DFT results

At the r2SCAN level, ScAl2N3 (#186) shows a static dielectric constant of 10.1. At the r2SCAN level, BaMgSn2O6 (#123) shows an electron band mass of 0.22 m₀. Experiment gives MgSiO3 (enstatite, Pbca) a band gap of 8.8 eV (300 K, normal-incidence specular reflectance). At the HSE06@PBE level, bridgmanite (magnesium metasilicate) (#62) shows a calculated VBM–CBM gap of 7.83 eV. According to PBEsol, CSiO4 (#173) has a length of lattice vector a of 4.502 angstrom, a c-axis length of 7.934 angstrom, a crystallographic density Dx of 2.482 g/cm3 and a mean distance to the closest neighbouring atom of 1.414 angstrom. According to PET-OMat-S (machine-learned potential), CuGeP2 (#122) has a Voigt–Reuss–Hill shear modulus of 21.03 GPa, a Young's modulus E in the Hill approximation of 58.12 GPa, a second-order elastic constant C11 of 95.17 GPa, a second-order elastic constant C12 of 81.65 GPa, a second-order elastic constant C13 of 70.19 GPa and a second-order elastic constant C33 of 103.1 GPa. According to MACE-MPA-0 (machine-learned potential), LaO (lanthanum monoxide) (#225) has a cell volume per atom of 16.6 Å³ per atom. At the MACE-MPA-0 (machine-learned potential) level, NbTa2Al6 (#21) shows a lowest zone-centre optic mode frequency (negative when imaginary) of -65.92 cm^-1. At the GW (G0W0 from PBE) level, smithsonite (zinc carbonate) (at 20 GPa) shows a calculated smallest valence-to-conduction band gap at the same k-point of 7.426 eV. At the PET-MAD-S 1.6 (machine-learned potential) level, In3Al3PAs5 (Cm) (-1.5% uniaxial strain along [001]) shows a strain energy of 1.553 meV atom⁻¹ and a uniaxial stress (tension positive) of -1.345 GPa. At the PBEsol level, Pt4Ni4Ge3Sn5 (#6) shows a crystallographic density Dx of 11.05 g/cm3, a mean distance to the closest neighbouring atom of 2.528 angstrom, a length of lattice vector a of 5.262 angstrom, a unit-cell edge length b of 3.864 angstrom, a c-axis length of 13.50 angstrom and a lattice angle β of the conventional cell of 90.13 degrees. At the PBEsol level, Mg2NCl (R-3m) (+3% shear strain between [11-20] and [1-100]) shows a calculated VBM–CBM gap of 2.27 eV. According to CHGNet 0.3.0 (machine-learned potential), Ba2TiRuO6 (#123) (at 6 GPa) has a cell volume per atom of 12.8 Å³ per atom. At the PBE level, VTaNbC3 (#156) shows an electronic density of states at the Fermi level N(EF) of 0.397 states/eV per atom. Experimentally, MgAg (Pm-3m) at ambient pressure has a volume of 16.85 Å³/atom (diffraction). At the PBE+D3 level, B2 MgAg (#221) (at 8 GPa) shows a cell volume per atom of 16.7 Å³ per atom. According to r2SCAN+D3(BJ)-ATM, MgZnO2 (#26) (+2% uniaxial strain along [100]) has an average high-frequency dielectric constant of 3.401 and a n∞ (orientational average) of 1.844. In the lab, unstrained LaMn2Si2 (ThCr2Si2 type, I4/mmm) shows a saturation moment per atom of 0.616 μB (powder, 4.2 K, at 20 kOe, Faraday method). According to PBEsol, LaMn2Si2 (#139) (+3% biaxial strain in the (001) plane, other dimensions held) has a magnetization M of 0.71 μB/atom. In experiments on Fe (Im-3m), the transverse speed of sound is 3.325 km/s (298 K) and the Debye temperature is 477 K (compiled low-temperature limit). In experiments on Fe (bcc, Im-3m), the longitudinal speed of sound is 5800 m/s, or 5.8 km/s. In experiments on Fe (α, Im-3m), the Poisson's ratio is 0.29 (298 K). According to LDA, Fe (iron) (#225) (remark: doubtful) has a second-order elastic constant C44 of 282.9 GPa, an isotropic Poisson ratio (VRH) of 0.252, a longitudinal wave speed cL in a polycrystal of 8.046 km/s, a vt (polycrystal) of 4.633 km/s and a Debye characteristic temperature from elastic data of 718.9 K. At the PBE level, GeSi2C2Sn (P3m1) (-0.8% uniaxial strain along [11-20]) shows a calculated VBM–CBM gap of 0.00 eV. According to PBE, TiTaAlC (#164) (P-3m1 order with 0% unlike pairs) has a D(E) averaged from about 0.4 eV below to about 0.4 eV above EF of 0.328 states/eV per atom. In the lab, Co (P63/mmc) at ambient pressure shows a volume of 11.07 Å³/atom (diffraction). At the PBEsol level, hcp cobalt (#194) (at 10 GPa) shows a cell volume per atom of 10.0 Å³ per atom. According to r2SCAN, a nanosheet of Bi2Al2As3I3 (remark: doubtful) has an IP of 5.28 eV. At the PBEsol level, Rb2TeCl3I3 (#160) (on the lattice of Cs2TeCl3I3) shows an electron band mass of 0.47 m₀. According to LDA, TiTaRu2 (#225) (at 12 GPa) has a cell volume per atom of 14.0 Å³ per atom. At the PBEsol level, InAlO3 (C2/m) shows an electron band mass of 0.24 m₀. At the PBEsol level, ScInO3 (R3c) shows a length of lattice vector a of 5.402 angstrom, a c-axis length of 14.42 angstrom, a crystallographic density Dx of 5.682 g/cm3, a mean distance to the closest neighbouring atom of 2.071 angstrom, a min. In–1NN distance of 2.126 angstrom and a longest In–neighbour distance in the first coordination sphere of 2.269 angstrom. According to PBEsol, LaPt2GeSn (#25) (-1.5% uniaxial strain along [001]) has a cell volume per atom of 20.7 Å³ per atom. At the HSE06 level, LiMnF3 (#182) (remark: not the ground state) shows a calculated VBM–CBM gap of 5.02 eV. At the PBEsol level, Re2CoGa (Fm-3m) shows a D(E) averaged from about 0.2 eV below to about 0.2 eV above EF of 1.353 states/eV per atom, a near-EF spin polarization of -47.44 % and a maximum site-projected spin moment of 0.905 μ_B. According to PBE, Ca2NCl (calcium nitride chloride) (#166) (-1% uniaxial strain along [0001]) has a calculated VBM–CBM gap of 2.30 eV. According to PBEsol, YInSiMoS8 (I-4m2) (remark: doubtful) has a D(E) averaged from about 0.4 eV below to about 0.4 eV above EF of 0.294 states/eV per atom. According to HSE06, TaPO5 (#15) (on the lattice of VPO5) has a calculated smallest valence-to-conduction band gap at the same k-point of 5.644 eV. At the PET-OMat-S (machine-learned potential) level, Hf3Ta5N8 (#25) shows a bulk modulus B of 318 GPa.